With DFT (r2SCAN), we obtain for ZrTiO$_{4}$ in #13 an average voltage vs. Li down to 0.05 V of 0.58 V, a capacity for lithium uptake on discharge to 0.05 V of 621 mAh/g and a volume expansion on discharge to 0.05 V vs. Li metal of 66 %.

With r2SCAN+U, we obtain for Li2Ni2Tc2O7 in C2/m a V/N of 9.9 Å3/atom.

Calculations on Rb3Cu3As2 in R-3m with DD-r2SCANH with spin-orbit coupling yield a DD-r2SCANH minimum direct gap minus fundamental gap of 0.00 eV.

With DFT (r2SCAN), we obtain for Sr$_{3}$Co$_{2}$W$_{2}$O$_{12}$ in #115 a formation energy per atom of -2.41 eV/atom.

Calculations on MnCrS$_{2}$ in #58 with DFT (r2SCAN) yield a magnetization M of 0.00 μB per atom.

With r2SCAN+rVV10, we obtain for MgCr$_{2}$MoO$_{6}$ in #146 a formation energy per atom of -2.42 eV/atom.

With DFT (r2SCAN), we obtain for CsCu$_{3}$O$_{2}$ in #194 a density of 4.59 g/cm^3, an energy above the convex hull of competing phases of 10 meV per atom and a cohesive energy per atom of 3.82 eV/atom.

With r2SCAN+rVV10, we obtain for NiMn$_{2}$VO$_{6}$ in #146 a formation energy per atom of -2.10 eV/atom.

With r2SCAN+U, we obtain for Ca$_{2}$VO$_{4}$ in #141 a V/N of 13.2 Å3/atom.

With DFT (PBE), we obtain for FeN$_{2}$ in #58 a formation energy per atom of 0.20 eV/atom.

Calculations on Zr$_{2}$TiSe$_{2}$S$_{4}$ in #164 with r2SCAN+rVV10 yield a density of 4.21 g/cm^3, an energy above the convex hull of competing phases of 7 meV per atom and a cohesive energy per atom of 5.47 eV/atom.

Calculations on K$_{2}$PH$_{2}$ in #44 with DFT (r2SCAN) yield a V/N of 24.0 Å3/atom.

With DFT (r2SCAN), we obtain for YCuP$_{2}$ in #129 a V/N of 16.9 Å3/atom. In experiments on YCuP2 (Cmme), the volume is 17.13 Å³/atom (diffraction).

Calculations on NaTa$_{2}$S$_{4}$ in #25 with DFT (r2SCAN) yield a magnetization M of 0.00 μB per atom.

Calculations on NiFeOF$_{3}$ in #12 with r2SCAN+rVV10 yield an energy above the convex hull of competing phases of 40 meV per atom.

Calculations on MoO(OH) in P21 with hybrid DFT (HSE06) yield a V/N of 8.8 Å3/atom.